First-principles data

HSE06 gives Cs₂Zr₂O₅ in #12 a calculated bandgap energy of 5.59 eV.
vdW-DF3-opt2 gives BaCa₇Br₈F₈ in #25 a calculated bandgap energy of 4.52 eV.
HSE06 gives K₃SbSe₃S in #36 a calculated bandgap energy of 2.52 eV.
r2SCAN predicts that AcPaPt₂P₂ in #164 has a calculated bandgap energy of 0.00 eV.
HSE06 predicts that Li₂Mg₂TeO₆ in #12 has a calculated bandgap energy of 5.08 eV.
Experiment gives SrGeO3 (Pm-3m) a band gap of 2.7 eV (cubic perovskite). GW (G0W0@r2SCAN) gives cubic strontium germanate (start: r²SCAN) a calculated bandgap energy of 2.59 eV.
HSE06 gives Tl₃BiBr₆ in #84 a calculated bandgap energy of 3.16 eV.
Measurements on Mo2N (phase not stated) find a band gap of 0 eV (a metal, no gap). r2SCAN predicts that Mo₂N (dimolybdenum nitride) in #194 has a calculated bandgap energy of 0.00 eV.
r2SCAN+rVV10 gives NbO₂(ClO₂) in #9 a calculated bandgap energy of 2.41 eV.
HSE06 predicts that CsBaAs in #129 has a calculated bandgap energy of 1.52 eV.
HSE06 predicts that Rb3NbS4 in I-43m has a calculated bandgap energy of 3.22 eV.
DD-r2SCANH with spin-orbit coupling predicts that ZnTiWO₆ in #146 has a calculated bandgap energy of 4.50 eV.
HSE06 predicts that NaLiAl₂Te₄ in #82 has a calculated bandgap energy of 3.26 eV.
r2SCAN+rVV10 predicts that TlBa₂I₅ in #140 has a calculated bandgap energy of 3.07 eV.
HSE06 predicts that NaCa₄(BO₃)₃ in #1 has a calculated bandgap energy of 6.34 eV.
GW (G0W0@r2SCAN) gives CsInH₄ in #160 (start: r²SCAN) a calculated bandgap energy of 7.19 eV.
DD-r2SCANH with spin-orbit coupling gives KSiPTe in #9 a calculated bandgap energy of 2.32 eV.
DD-RSH-CAM with spin-orbit coupling gives MgIn₂Se₄ (magnesium indium selenide) in #11 a calculated bandgap energy of 2.24 eV.
G0W0 with spin-orbit coupling predicts that LiAsTe₂ in #166 has a calculated bandgap energy of 1.11 eV.
HSE06 with spin-orbit coupling predicts that MgBe₂As₂ in #164 has a calculated bandgap energy of 0.84 eV.
HSE06 gives Li₇O₂BrCl₂ in #139 a calculated bandgap energy of 6.28 eV.
r2SCAN+rVV10 predicts that NaScIn₂F₆ in #225 has a calculated bandgap energy of 3.55 eV.
r2SCAN gives SrLuPd in #189 a calculated bandgap energy of 0.00 eV.
HSE06 predicts that RbGaSbH in #156 has a calculated bandgap energy of 1.35 eV.
HSE06 predicts that SiIBr₃ in #160 has a calculated bandgap energy of 3.74 eV.
In the lab, CsBiS2 (γ) shows a band gap of 1.1 eV. G0W0 with spin-orbit coupling gives CsBiS₂ in #166 a calculated bandgap energy of 1.68 eV.
PBEsol gives ZrVO₃(PO₄) in #147 a calculated bandgap energy of 2.22 eV.
HSE06 predicts that Ac2GeCl2 in P-3m1 has a calculated bandgap energy of 1.04 eV.
HSE06 gives Cs2NiSe4 in C2/m a calculated bandgap energy of 1.73 eV.
HSE06 predicts that Pb₂(CO₃)F₂ in #5 has a calculated bandgap energy of 4.19 eV.
HSE06 predicts that K3CuI4 in I-43m has a calculated bandgap energy of 3.99 eV.
HSE06 with spin-orbit coupling predicts that MgMoAs₂ in #194 has a calculated bandgap energy of 0.37 eV.